Q: What does PBEsol+DMFT give for Pt2PdNi3 [P2/m] (on the lattice of Co2PdNi3)?
A: The largest screened d-shell local moment in the paramagnetic phase is 0.249 Bohr magnetons, the maximum short-time (τ = 0) d-shell moment is 1.032 Bohr magnetons and the mass enhancement factor is 1.543.

Q: What does vdW-DF-C09 give for Zr5In [Cmmm] (remark: doubtful: it includes the strain energy of another functional's geometry)?
A: The ΔE_f is -0.16 eV/atom.

Q: What does HSE06 give for Mg14Si5O24 [Pbam] ((001) biaxial strain, ε = -1%)?
A: The lattice constant a is 9.956 Å, the lattice parameter b is 14.04 Å, the length of lattice vector c is 5.903 Å, the crystallographic density D_x is 3.479 g/cc, the avg. NN distance r_NN is 1.811 Å and the shortest Mg nearest-neighbour distance is 1.967 Å.
When Mg14Si5O24 (Pbam) is measured, a = 10.048, b = 14.178, c = 5.868 Å (diffraction, on the paper's own axes). When unstrained Mg14Si5O24 (anhydrous B, Pbam) is measured, the density is 3.435 g/cm³ (from X-ray cell).

Task: estimate the PBEsol result for SnGe3O8 [C2/m] (uniaxially strained by -2% along [100]).
Answer: mean atomic volume 10.0 A^3/atom